Calculated properties

- monoclinic GaSe [C2/m]: the Wannier-Mott model (on r²SCAN's masses and permittivity) radius of the exciton by the Wannier-Mott model 13.5 Å, binding energy of the exciton by the Wannier-Mott model 0.092 eV
- orthorhombic B2CoV [Pnma]: r2SCAN meta-GGA density 6.43 g/cm³, energy above competing phases 109 meV/atom, cohesive energy 5.94 eV/atom, states at Fermi level 0.59 per eV per atom
- monoclinic C2I7Y6 [C2/m]: r²SCAN+rVV10 net magnetic moment 0.0 μB per atom
- rhombohedral Li2Sn2SrTe4 [R-3m]: r2SCAN meta-GGA volume 31 Å³ per atom
- cubic K2O6SbTa [Fm-3m], temperature: 300, grain: 20, mass of: Sb, mass: 27.0: Boltzmann equation in PET-MAD, on a structure that the potential relaxed and DFT didn't, with Sb's mass set to 27 mean lattice thermal conductivity at 300 K by the Boltzmann equation in a learned potential, with one element's mass changed 20.06 W/(m K), lattice thermal conductivity in its best direction at 300 K by the Boltzmann equation in a learned potential, with one element's mass changed 20.06 W/(m K), lattice thermal conductivity in its worst direction at 300 K by the Boltzmann equation in a learned potential, with one element's mass changed 20.06 W/(m K), ratio of the best direction's lattice thermal conductivity to the worst's at 300 K by the Boltzmann equation in a learned potential, with one element's mass changed 1.00, mean lattice thermal conductivity with one isotope of each element at 300 K by the Boltzmann equation in a learned potential, with one element's mass changed 20.2 W/(m K), mean width of the phonons, as a share of their frequency, at 300 K by the Boltzmann equation in a learned potential, with one element's mass changed 0.8 %
- tetragonal CuSbSnZr [P4/nmm]: phonons alone in PBEsol, at 300 K mean free path of electrons at 300 K 17.9 nm
- rhombohedral KScTe2 [R-3m]: G0W0 with spin-orbit coupling calculated band gap 1.8 eV
- hexagonal Rb2Te2 [P-62m]: r²SCAN+rVV10 net magnetic moment 0.0 μB per atom
- trigonal AsCdHSr [P3m1]: r2SCAN meta-GGA formation energy -0.7 eV per atom
- hexagonal Cu2IY2 [P-6m2]: r2SCAN meta-GGA lowest plasma frequency of any direction 0.90 eV, highest plasma frequency of any direction 3.22 eV, root-mean-square Fermi velocity 4.21 10⁵ m/s, resistivity times mean free path 29.8 10⁻¹⁶ Ω m², resistivity times mean free path, along the best axis 21.1 10⁻¹⁶ Ω m², resistivity times mean free path, along the worst axis 163.1 10⁻¹⁶ Ω m²
- trigonal ReTcTi [P-3m1]: r2SCAN meta-GGA share of sunlight that a flat surface absorbs 37 %, plasmonic quality −ε1/ε2 at 633 nm 0.00, reflectance at 633 nm 62 %, transmittance of daylight through a film 10 nm thick 12 %, contrast of the reflectance between polarisations at 633 nm 4 points, mean ε2 of the transitions between bands from 800 to 2500 nm 42.8
- hexagonal CaHg4Sr [P6/mmm]: r2SCAN meta-GGA net magnetic moment 0.0 μB per atom
- orthorhombic NiTe5Ti [Cmcm], non-spin-polarized: r²SCAN+rVV10 density 6.82 g/cm³, cohesive energy 3.61 eV/atom, states at Fermi level 0.389 per eV per atom
- KTe [P63/mmc]: HSE06 hybrid DFT calculated least direct gap 1.46 eV
- tetragonal InS [P4122]: r²SCAN+rVV10 volume 23 Å³ per atom [lab value: InS (Pnnm): volume = 23.29 Å³/atom (diffraction)]
- tetragonal AsCuHfSi [P4/nmm]: r2SCAN meta-GGA density 9.03 g/cm³, cohesive energy 5.04 eV/atom, states at Fermi level 0.149 per eV per atom
- hexagonal CuInMg [P-62m]: the RPA on formation and cohesion (on PBEsol's orbitals) (remark: from fcc In) formation energy by the RPA -0.11 eV per atom
- orthorhombic Ca2Pd2Zn [Immm]: r2SCAN meta-GGA density 5.61 g/cm³, energy above competing phases -26 meV/atom, cohesive energy 3.47 eV/atom, states at Fermi level 0.40 per eV per atom
- tetragonal Au3GePb [P4mm]: DFT (PBE) density 13.11 g/cm³, energy above competing phases 31 meV/atom, cohesive energy 3.18 eV/atom, states at Fermi level 0.53 per eV per atom
- monoclinic F4Li11O9Ta3 [Cm], gap: HSE06, wavelength: 589, thickness: 500: an independent-particle absorption spectrum with spin-orbit coupling (r²SCAN, with HSE06's shift) calculated height of the onset of absorption above the band gap with spin-orbit coupling 0.00 eV, refractive index at 589 nm with spin-orbit coupling 2.09, birefringence at 589 nm with spin-orbit coupling 0.410
- O3-NaO2Rh: r2SCAN meta-GGA highest vibration at Γ, without the longitudinal shift 513 cm⁻¹, frequency of the strongest infrared line 510 cm⁻¹, share of the strongest infrared line in the strength of all 83 %, strength of the strongest infrared line 1491 km/mol per formula unit, strength per volume of all the infrared lines 42.07 km/mol per Å³
- tetragonal ClO3ScSr2 [I4mm]: HSE06 hybrid DFT calculated band gap 5.3 eV
- monoclinic Al2BiSe6Y [Pm]: an optimally tuned hybrid with spin-orbit coupling calculated band gap 1.9 eV
- monoclinic Br5NaPb2 [C2/c]: r2SCAN meta-GGA electronic permittivity 4.93
- orthorhombic HTa [Cccm]: r2SCAN meta-GGA highest zone-centre line's slope with pressure 9.14 cm⁻¹ per GPa, highest zone-centre line's Grüneisen parameter 1.28, highest Raman-active line's slope with pressure 9.14 cm⁻¹ per GPa, least Grüneisen parameter of a zone-centre line above 50 cm⁻¹ 0.44, bulk modulus under hydrostatic pressure 213 GPa
- beta-BiKP2Se6: r2SCAN meta-GGA electronic permittivity 7.42
- ZrGeTe4 [Cmc21]: r²SCAN+rVV10 volume 30 Å³ per atom [lab value: volume = 29.04 Å³/atom (150 K, diffraction)]
- rhombohedral ClZr [R-3m]: r²SCAN+rVV10 net magnetic moment 0.0 μB per atom
- SrPd2Bi2 [P21/m]: r²SCAN+rVV10 width of the hyperbolic range of photon energy 0.00 eV, chroma C* 18, lightness L* 73, redness a* 7, yellowness b* 17, least plasma energy over polarisations 2.83 eV
- hexagonal CdS2Ta [P63/mmc]: r2SCAN meta-GGA density 7.21 g/cm³, energy above competing phases 34 meV/atom, cohesive energy 4.67 eV/atom, states at Fermi level 0.45 per eV per atom
- cubic MgSr [Pm-3m]: r2SCAN meta-GGA density 2.51 g/cm³, energy above competing phases 37 meV/atom, cohesive energy 1.80 eV/atom, states at Fermi level 0.89 per eV per atom
- trigonal BrGaTe [P3m1]: r²SCAN+rVV10 density 4.77 g/cm³, energy above competing phases 23 meV/atom, cohesive energy 2.99 eV/atom [lab value: BrGaTe (phase not stated): density = 4.83 g/cm³]